Computed values

* CsLiO₆Ta₂ [Pmm2]: DFT-PBEsol softest optical mode frequency at q = 0 (negative if unstable) 65.06 cm-1
* CoSi [Pnma]: DFT-PBEsol volume 11.3 A^3/atom
* AuCuSn₂ [Pnnm], uniaxial strain ∥ [010]: -1%: DFT (r2SCAN) a 5.280 Å, lattice parameter b 7.216 Å, cell length c 4.374 Å, mass per unit volume 9.924 g cm⁻³, nearest-neighbor distance averaged over all atoms 2.690 Å, smallest first-neighbour distance of copper 2.640 Å
* S [P3₁21]: GW (G0W0 from PBE) calculated smallest direct gap 3.437 eV
* Si₃Sn [R3m], constrained to the GeSi₃ lattice: DFT-PBEsol N(E) within ~0.2 eV of EF 0.120 states/eV per atom
* Bi2Sc2Se3Te3 [Cm]: DFT (LDA) calculated smallest direct gap 0.366 eV
* HgS₆Zn₅ [P3m1]: MACE-MPA-0+D3(BJ) (machine-learned potential) compression modulus 74 GPa
* CoO₄V [Cmmm], biaxial ε∥ = +1%, (010) plane: DFT-PBEsol a 6.222 Å, lattice parameter b 6.210 Å, cell length c 2.833 Å, mass per unit volume 5.275 g cm⁻³, nearest-neighbor distance averaged over all atoms 1.868 Å, smallest first-neighbour distance of vanadium 1.883 Å
* Ta5Ge3 [I4/mcm], +1% uniaxial strain along [110], other dimensions held: DFT-PBE calculated band gap 0.00 eV; vs experimental value: unstrained Ta5Ge3 (α, I4/mcm): band gap 0 eV (metallic, no gap)
* AlAs₂Ga₂Sb [Imm2]: PET-MAD-S 1.6 (machine-learned potential) shear modulus (VRH average) 36.01 GPa, modulus of elasticity (Hill average) 90.03 GPa
* BiSb [F-43m]: DFT (LDA) volume 42.5 A^3/atom
* Ag₂Ga₂SeTe₃ [Fmm2]: PW91 (remark: doubtful: it includes the strain energy of another functional's geometry) formation energy per atom -0.11 eV atom⁻¹
* Ge₃Si₂Sn [C222₁]: PET-MAD-S 1.6 (machine-learned potential) formation energy per atom 0.04 eV atom⁻¹
* PdS₅SeTa₂, 2D slab, uniaxial ε = +2% along the shortest lattice translation: DFT-PBEsol N(E) within ~0.2 eV of EF 0.164 states/eV per atom, energy difference ΔE with respect to the unstrained lattice 4.162 meV per atom, uniaxial stress as force per unit width (positive for tension) 1.980 N/m
* bcc In, uniaxial strain ∥ [111]: -2%: revPBE+SOC N(E) within ~0.2 eV of EF 0.471 states/eV per atom, mean carrier speed at the Fermi energy 14.43 10⁵ m/s
* InSeTeTl [Ima2]: HSE06@PBE calculated band gap 0.73 eV
* rock-salt ScS [Fm-3m], -1% biaxial strain in the (001) plane: MACE-MPA-0 (machine-learned potential) energy difference ΔE with respect to the unstrained lattice 3.313 meV per atom, mean in-plane stress (negative in compression) -3.114 GPa
* Cs₂CuI₆Sc [Fm-3m]: PET-MAD-S 1.6 (machine-learned potential) volume 38.9 A^3/atom
* GeSnTe₄ [Cmc2₁]: DFT (LDA) (remark: without LO-TO splitting) top zone-centre optical mode 160 cm-1
* Ge₆Hf₃Mn₃Y [P6mm]: AM05 (remark: doubtful: it includes the strain energy of another functional's geometry) formation energy per atom -0.31 eV atom⁻¹
* B₃GaN₂P₂ [Cm]: PET-OMAD-S (machine-learned potential) (remark: doubtful: it includes the strain energy of another functional's geometry) formation energy per atom -0.26 eV atom⁻¹
* Mg4H7F [Amm2]: DFT-PBE conduction-band effective mass 0.47 m_0
* MgO₄Zn₃ [P3m1]: HSE06@PBE calculated smallest direct gap 2.988 eV; vs experimental value: MgO4Zn3 (alloy, P63mc): band gap 3.83 eV (film, optical absorption)
* L12 TaCo3 [Pm-3m]: optB88-vdW N(E) within ~0.2 eV of EF 1.021 states/eV per atom, mean carrier speed at the Fermi energy 2.519 10⁵ m/s